Calculations on a (11-20) slab of LaAg2Zn in R-3m, no. 166 (film 11.4 angstroms in thickness) with PBEsol yield a workfunction of 3.71 eV.
Calculations on a (110) slab of CaZr4Zn5 in P4/mmm, no. 123 (film 9.5 angstroms in thickness) with vdW-DF-C09 yield a γ_surf of 1.83 J m-2.
With PBEsol, we obtain for BeAg2SnSe4 in I-42m, no. 121 a V/N of 23.8 Å³ per atom.
With HSE06, we obtain for AgBiF4 in I41md, no. 109 (remark: doubtful: it includes the strain energy of another functional's geometry) a ΔHf of -1.97 eV per atom.
With r²SCAN+D3(BJ), we obtain for Mg2SbAsSe6 in R3 a median optical excitation energy of 4.473 eV and an E_mix (ref. MgSbSe3 and MgAsSe3, both R-3) of 2.277 meV per atom.
With r²SCAN, we obtain for a (11-20) slab of Pb2SnSSe2 in P-3m1, no. 164 (film 8.5 angstroms in thickness) a ⟨dNN⟩ of 2.748 angstrom, a vertical distance between the film's topmost and bottommost nuclei of 6.625 angstrom and a shortest interatomic contact of 2.740 angstrom.
Calculations on VCr2Mn in F-43m, no. 216 with r²SCAN (remark: doubtful) yield a density of states N(E) averaged over approximately EF ± 0.2 eV of 0.210 states/eV per atom, an average electron speed at the Fermi level of 3.771 10⁵ m/s and a largest single-site spin moment (m_max) of 2.873 μ_B.
With HSE06, we obtain for a (110) slab of Rb2MgCdF6 in Fm-3m, no. 225 (film 11.9 angstroms in thickness) a theoretical band-gap energy of 5.01 eV.
Calculations on the (101) surface of Au5Cu4Ge in P4/mmm (6.1 Å film) with r²SCAN yield a density of states N(E) averaged over approximately EF ± 0.2 eV of 0.357 states/eV per atom.
With LDA, we obtain for Cd6TeS4Se in Cm, no. 8 a me* of 0.07 mₑ.
Calculations on the (100) surface of Ca8Ga2Si in C2/m (8.5 Å film) with BEEF-vdW yield a density of states N(E) averaged over approximately EF ± 0.2 eV of 0.987 states/eV per atom.
With HSE06, we obtain for a (100) slab of CoPt3Ni2 in C2/m, no. 12 (film 19.4 angstroms in thickness) a theoretical band-gap energy of 0.00 eV.
With r²SCAN, we obtain for Mo substituting for Hf in Hf2Co3NiSi4 in P-4m2 (1 in 8) (remark: doubtful: it includes the strain energy of another functional's geometry) a substitutional energy of 2.47 eV.
Calculations on SrH12O6Cl2 in P321 with HSE06 (remark: doubtful: two programs disagree under PBEsol) yield a c-axis length of 4.213 angstrom. In the lab, it shows a = 7.96, c = 4.124 Å (diffraction).
With MS0, we obtain for a (100) slab of AlZrTaO6 in P42nm, no. 102 (film 9.3 angstroms in thickness) a theoretical band-gap energy of 3.57 eV.
With PBEsol+DMFT, we obtain for P substituting for As (next to 6 Cr and 3 Ti) in TiCrAs in P-62m (1 in 9) a largest local d moment surviving at long times in the paramagnet of 0.346 μ_B and a max. instantaneous d moment of 1.986 μ_B.
With r²SCAN, we obtain for Sn3Ge3Si2C4 in P1 a density of states N(E) averaged over approximately EF ± 0.4 eV of 0.100 states/eV per atom and an E_mix (ref. Ge3SiC2 and Sn3SiC2, both Cm) of 23.23 meV per atom.
Calculations on LiSr3TaO6 in R-3c, no. 167 with AM05 yield a theoretical largest eigenvalue gap in the neighborhood of the Fermi level of 3.865 eV and a theoretical HOMO-LUMO gap of 3.865 eV.
With HSE06, we obtain for HgGa2Se2 in C2/m, no. 12 a theoretical band-gap energy of 1.79 eV.
Calculations on a (11-20) slab of Hf4C2SbAs in P-6m2, no. 187 (film 5.1 angstroms in thickness) with r²SCAN yield a γ_surf of 2.03 J m-2.
With PBEsol, we obtain for the (110) surface of MoPt2Ag in P4/mmm (7.9 Å film) a γ_surf of 2.38 J m-2.
With r²SCAN+rVV10, we obtain for P substituting for O (site 1 of 4) in mullite-type Bi2Fe4O9 (1-in-18 replacement) (remark: not the ground state) a largest single-site spin moment (m_max) of 4.068 μ_B.
Calculations on MgRuIrSn in F-43m, no. 216 with vdW-DF-cx yield a density of states N(E) averaged over approximately EF ± 0.4 eV of 0.482 states/eV per atom.
With PBEsol, we obtain for BaCaGa6SiGe in Amm2, no. 38 a ΔHf of -0.36 eV per atom.
Calculations on TiCr6P4 in P-6m2, no. 187 with PBEsol yield a compression modulus of 237 GPa.
Calculations on Si substituting for As (site 3 of 5) in In3Al3PAs5 in Pm, no. 6 (1-in-10 replacement) with HSE06 (remark: doubtful: it includes the strain energy of another functional's geometry) yield a substitutional energy of 1.98 eV.
Calculations on a (010) slab of ThZrTiO6 in Cm, no. 8 (film 5.8 angstroms in thickness) with PBEsol yield an ionization energy of 6.05 eV.
Calculations on In substituting for Tl in Li5Tl2 in R-3m (1 in 8) with PBEsol yield a substitutional energy of -0.06 eV.
With PBEsol, we obtain for Rb8SeSTe2 in P2/m, no. 10 a V/N of 44.6 Å³ per atom.
With MS1, we obtain for a two-dimensional (2D) nanosheet of MoSSe in R3m, no. 160 (1 monolayer) a me* of 0.47 mₑ.
With r²SCAN+rVV10, we obtain for Ti2NbNi3Cu3Al3 in Imm2, no. 44 a ΔHf of -0.45 eV per atom.
With HSE06, we obtain for a neutral Mg-on-Ti antisite in Mg2Ti3AlS8 in R-3m (28-atom cell, from the pure elements) (remark: doubtful: it includes the strain energy of another functional's geometry) an E_f of 1.44 eV.